First-principles data

Task: estimate the DFT-r2SCAN result for AuCu3-type LaPb3.
Answer: electron-phonon resistivity at 300 K 24.0 μΩ·cm

Task: estimate the DFT-r2SCAN result for FeB-type YNi.
Answer: electron-phonon resistivity at 300 K 35.0 μΩ·cm

Q: What does DFT-r2SCAN give for Y3In5 (space group Cmcm)?
A: The electron-phonon resistivity at 300 K is 44.0 μΩ·cm.

Task: estimate the DFT-r2SCAN result for Pd5Al3 (space group Pbam, orthorhombic).
Answer: electron-phonon resistivity at 300 K 22.0 μΩ·cm

Q: What does DFT-r2SCAN give for YMgAl (space group P-62m, hexagonal)?
A: The electron-phonon resistivity at 300 K is 36.0 μΩ·cm.

Q: What does DFT-r2SCAN give for rock-salt TaC (space group Fm-3m, cubic)?
A: The electron-phonon resistivity at 300 K is 19.0 μΩ·cm.
When it is measured, the resistivity is 25 μΩ cm (295 K, handbook value).

Task: estimate the DFT-r2SCAN result for YRhZn (space group Pnma).
Answer: electron-phonon resistivity at 300 K 30.0 μΩ·cm

Q: What does DFT-r2SCAN give for Ba3Al2Sn2 (space group Immm, orthorhombic)?
A: The electron-phonon resistivity at 300 K is 97.0 μΩ·cm.

Q: What does DFT-r2SCAN give for Sc3MgO (space group Pm-3m, cubic)?
A: The electron-phonon resistivity at 300 K is 28.0 μΩ·cm.

Task: estimate the DFT-r2SCAN result for Ba3Nb2O7 (space group I4/mmm, tetragonal).
Answer: electron-phonon resistivity at 300 K 20.0 μΩ·cm

Q: What does DFT-r2SCAN give for Ti4C3O (space group Cmmm, orthorhombic)?
A: The electron-phonon resistivity at 300 K is 16.0 μΩ·cm.

Task: estimate the DFT-r2SCAN result for SrYRh4 (space group F-43m).
Answer: electron-phonon resistivity at 300 K 25.0 μΩ·cm

Task: estimate the DFT-r2SCAN result for LiRh2Si2 (space group P4/mbm, tetragonal).
Answer: electron-phonon resistivity at 300 K 25.0 μΩ·cm

Task: estimate the PBEsol + spin-orbit coupling result for A15 V3Ir.
Answer: electron-phonon resistivity at 300 K 27.0 μΩ·cm

Q: What does PBEsol + spin-orbit coupling give for HP-LaPdSn?
A: The electron-phonon resistivity at 300 K is 47.0 μΩ·cm.

Task: estimate the DFT-PBEsol result for Fe5Ge (space group P-3m1, trigonal).
Answer: electron-phonon resistivity at 300 K 26.0 μΩ·cm

Task: estimate the DFT-r2SCAN result for ScRe2 (space group P63/mmc).
Answer: electron-phonon resistivity at 300 K 38.0 μΩ·cm

Task: estimate the DFT-r2SCAN result for LuAu4 (space group I4/m).
Answer: electron-phonon resistivity at 300 K 11.0 μΩ·cm

Task: estimate the PBEsol + spin-orbit coupling result for Mo3Sb7 (space group Im-3m, cubic).
Answer: electron-phonon resistivity at 300 K 250.0 μΩ·cm
In experiments on it, the resistivity is 160 μΩ cm (cubic Ir3Ge7-type, 295 K, electrical transport).

Q: What does DFT-PBEsol give for L10 MnPt?
A: The electron-phonon resistivity at 300 K is 11.0 μΩ·cm.
Measurements on it find a resistivity of 21 μΩ cm (polycrystal, 300 K).

Q: What does DFT-r2SCAN give for β-WP2?
A: The electron-phonon resistivity at 300 K is 34.0 μΩ·cm.

Q: What does DFT-r2SCAN give for Li2PdGa (space group F-43m, cubic)?
A: The electron-phonon resistivity at 300 K is 8.8 μΩ·cm.

Task: estimate the DFT-PBEsol result for Co8Al (space group I4/mmm, tetragonal).
Answer: electron-phonon resistivity at 300 K 4.3 μΩ·cm

Task: estimate the DFT-r2SCAN result for NiSi2P3 (space group Imm2, orthorhombic).
Answer: electron-phonon resistivity at 300 K 34.0 μΩ·cm

Task: estimate the DFT-r2SCAN result for Ba5Al5Sn (space group P-6m2, hexagonal).
Answer: electron-phonon resistivity at 300 K 82.0 μΩ·cm

Q: What does DFT-r2SCAN give for Cu7Al (space group Fm-3m)?
A: The electron-phonon resistivity at 300 K is 3.5 μΩ·cm.

Q: What does DFT-r2SCAN give for Hf2Zn (space group I4/mmm, tetragonal)?
A: The electron-phonon resistivity at 300 K is 31.0 μΩ·cm.

Q: What does PBEsol + spin-orbit coupling give for WN (space group Cm, monoclinic)?
A: The electron-phonon resistivity at 300 K is 28.0 μΩ·cm.

Q: What does DFT-r2SCAN give for Sr2PdPt2 (space group Immm, orthorhombic)?
A: The electron-phonon resistivity at 300 K is 23.0 μΩ·cm.

Q: What does DFT-r2SCAN give for YSc6S8 (space group Fm-3m, cubic)?
A: The electron-phonon resistivity at 300 K is 34.0 μΩ·cm.

Task: estimate the DFT-r2SCAN result for La2Pd6Zn (space group P-3m1, trigonal).
Answer: electron-phonon resistivity at 300 K 13.0 μΩ·cm

Task: estimate the DFT-r2SCAN result for B2 YRh (space group Pm-3m, cubic).
Answer: electron-phonon resistivity at 300 K 5.9 μΩ·cm